{"compound": "PtAg3", "space_group": "Pm-3m", "system": "(001)-plane biaxial strain: +2.25%, cell clamped out of plane", "method": "GGA-PBE", "calculated band gap [eV]": 0.00}
{"compound": "Pd6Ge2Si", "space_group": "P-6", "system": "(0001) plane strained biaxially by -3.6%", "method": "r²SCAN", "cell length a [angstrom]": 6.368, "c-axis length [angstrom]": 3.748, "density ρ [g/cm³]": 10.24, "average nearest-neighbor distance [angstrom]": 2.455, "shortest Si–neighbor distance in the first coordination shell [angstrom]": 2.377, "largest Si–ligand distance in the first coordination shell [angstrom]": 2.601}
{"compound": "Fe4Co2PtNi", "space_group": "Amm2", "system": "-3.6% axial strain in the [100] direction", "method": "GGA-PBEsol", "cell volume per atom [Å^3/atom]": 11.4}
{"compound": "karrooite (magnesium dititanate)", "space_group": "Cmcm", "system": "(001) plane strained biaxially by +1%", "method": "GGA-PBE", "strain energy Es [meV per atom]": 2.444, "mean biaxial stress (tension positive) [GPa]": 3.399}
{"compound": "β-silicon nitride", "system": "initialized in the P63 phase", "method": "GFN1-xTB (tight binding)", "cell volume per atom [Å^3/atom]": 11.3, "experiment": "volume 10.42 Å³/atom (diffraction)"}
{"compound": "SnSi5C4Ge2", "space_group": "P3m1", "system": "-1.2% axial strain in the [1-100] direction", "method": "GGA-PBE", "density of states within about 0.4 eV of the Fermi energy [states/eV per atom]": 0.174, "uniaxial stress (tension positive) [GPa]": -1.637}
{"compound": "Rb2S", "space_group": "Pnma", "method": "PET-OMAD-S (machine-learned potential)", "cell volume per atom [Å^3/atom]": 34.1, "experiment": "Rb2S (Fm-3m): volume 37.31 Å³/atom (diffraction)"}
{"compound": "Y3Si6N11", "space_group": "P4bm", "system": "(110) plane strained biaxially by -0.75%", "method": "GGA-PBEsol", "CBM effective mass [m_0]": 1.92}
{"compound": "WSiC2", "space_group": "P3m1", "system": "(10-10) plane strained biaxially by -2.4%", "method": "GGA-PBEsol", "density of states within about 0.2 eV of the Fermi energy [states/eV per atom]": 0.356}
{"compound": "InAl2P2As", "space_group": "P3m1", "method": "GGA-PBE", "formation energy per atom [eV per atom]": -0.42}
{"compound": "In3GaAs4", "space_group": "R3m", "method": "PET-OMAD-S (machine-learned potential)", "cell volume per atom [Å^3/atom]": 26.9}
{"compound": "InNbS4", "space_group": "P-6m2", "method": "PBE+D3(BJ)", "cell length a [angstrom]": 3.400, "c-axis length [angstrom]": 12.07, "density ρ [g/cm³]": 4.614, "average nearest-neighbor distance [angstrom]": 2.546, "shortest Nb–neighbor distance in the first coordination shell [angstrom]": 2.490, "largest Nb–ligand distance in the first coordination shell [angstrom]": 2.490}
{"compound": "CuIn5Se8", "space_group": "P-42m", "system": "(001) plane strained biaxially by +2%", "method": "PET-OMAD-S (machine-learned potential)", "cell volume per atom [Å^3/atom]": 27.7}
{"compound": "NaCrO2 (sodium chromite)", "space_group": "C2/m", "method": "r²SCAN", "cell volume per atom [Å^3/atom]": 10.1}
{"compound": "ZrSi5C4Ge2", "space_group": "R3", "method": "DFT-LDA", "CBM effective mass [m_0]": 0.67}
{"compound": "CuInSn2O6", "space_group": "Pmm2", "method": "AM05", "magnetic moment [μ_B/atom]": 0.02}
{"compound": "PbCd3Se4", "space_group": "Cm", "system": "+2.4% biaxial strain in the (100) plane, other dimensions held", "method": "PW91", "calculated lowest direct band-gap energy E_dir [eV]": 1.486}
{"compound": "Sc4GaN5", "space_group": "I4/mmm", "system": "in the Sc4InN5 lattice", "method": "GGA-PBE", "remark": "without LO-TO splitting", "maximum zone-center phonon frequency (no LO-TO splitting) [cm-1]": 616}
{"compound": "FePtNi2", "space_group": "Pmm2", "method": "GGA-PBE", "cell volume per atom [Å^3/atom]": 12.5}
{"compound": "La3ScAl2O9", "space_group": "Cmmm", "method": "MACE-MPA-0 (machine-learned potential)", "remark": "without LO-TO splitting", "maximum zone-center phonon frequency (no LO-TO splitting) [cm-1]": 739}
{"compound": "NiAgAl2", "space_group": "R-3m", "method": "revTPSS", "remark": "doubtful: it includes the strain energy of another functional's geometry", "formation energy per atom [eV per atom]": -0.22}
{"compound": "Cu2PbGeS4", "space_group": "I-4", "method": "r²SCAN", "lowest zone-centre optic mode frequency (negative when imaginary) [cm-1]": 39.59}
{"compound": "NiFeO3", "space_group": "R32", "method": "GGA-PBEsol", "magnetic moment [μ_B/atom]": 0.00}
{"compound": "B2 RhIn", "method": "revPBE", "density of states within about 0.2 eV of the Fermi energy [states/eV per atom]": 0.603, "average Fermi velocity [10⁵ m/s]": 3.905}
{"compound": "Mo6PtAl", "space_group": "Pm-3", "system": "(110) plane strained biaxially by -1.6%", "method": "PET-OMat-S (machine-learned potential)", "cell volume per atom [Å^3/atom]": 15.3}
{"compound": "Mg3Zn3SSe5", "space_group": "Cm", "system": "(001) plane strained biaxially by +2.25%", "method": "PET-OMAD-S (machine-learned potential)", "cell volume per atom [Å^3/atom]": 24.3}
{"compound": "HfZrN2", "space_group": "P-6m2", "system": "(10-10) plane strained biaxially by +2.25%", "method": "GGA-PBEsol", "remark": "doubtful", "average Fermi velocity [10⁵ m/s]": 4.741}
{"compound": "Cr2CoPd", "space_group": "P4/mmm", "method": "PET-OMat-S (machine-learned potential)", "lowest zone-centre optic mode frequency (negative when imaginary) [cm-1]": 120.5}
{"compound": "Zn4InMnO7", "space_group": "P6_3/mmc", "method": "r²SCAN", "highest spin moment of any atom [Bohr magnetons]": 3.760}
{"compound": "WV2MoO10", "space_group": "P-4", "method": "LDA+U", "CBM effective mass [m_0]": 1.42}
{"compound": "InGaO2", "space_group": "P4mm", "method": "rev-vdW-DF2", "density ρ [g/cm³]": 5.544, "average nearest-neighbor distance [angstrom]": 2.045, "cell length a [angstrom]": 3.718, "c-axis length [angstrom]": 4.691, "avg. NN distance at the In site (4 neighbors) [angstrom]": 2.295}
{"compound": "β1-NiZn", "space_group": "P4/mmm", "method": "DFT-LDA", "density of states within about 0.2 eV of the Fermi energy [states/eV per atom]": 0.284, "average Fermi velocity [10⁵ m/s]": 7.682}